DFT results

Task: estimate the r2SCAN+rVV10 result for molybdenum(VI) oxide (MoO3) (Pc).
Answer: volume 12.9 Å³/atom
Experiment gives MoO3 (Pnma) a volume of 12.69 Å³/atom (diffraction).

Q: What does r2SCAN+rVV10 give for Au3Sn2Bi2 (C2/m)?
A: The nearest neighbours (Au–Sn) is 2.74 Å and the nearest neighbours (Au–Bi) is 2.82 Å.

Q: What does r2SCAN meta-GGA give for Na2Ti(BO3)2 (C2/m)?
A: The volume is 10.2 Å³/atom.

Task: estimate the r2SCAN+rVV10 shifted to the HSE06 gap result for Tl6AtBr5 (C2/m).
Answer: refractive index at long wavelengths 2.29, electronic permittivity 5.24, refractive index at 589 nm 2.46, birefringence at long wavelengths 0.018, birefringence at 589 nm 0.019 and onset of direct absorption at 1 per μm 2.60 eV

Q: What does r2SCAN meta-GGA give for YScZn (I4mm)?
A: The resistivity times mean free path along worst axis is 29.5 ×10⁻¹⁶ Ω m².

Task: estimate the r2SCAN meta-GGA result for Ba3ScB9O18 (P6_3/m).
Answer: electrons per atom (filled shells, Ba 5p) 5.9, band centre from the valence band top (filled shells, Ba 5p) -9.97 eV, electrons per atom (filled shells, Sc 3d) 1.1, band centre from the valence band top (filled shells, Sc 3d) -2.57 eV, electrons per atom (filled shells, B 2p) 1.1 and band centre from the valence band top (filled shells, B 2p) -4.83 eV

Task: estimate the r2SCAN+U result for Ge2V2O7 (C2/c).
Answer: distance to the next valence band of its spin 0.00 eV

Q: What does r2SCAN meta-GGA give for CaCu2Al2 (P4/nmm)?
A: The volume is 17.8 Å³/atom.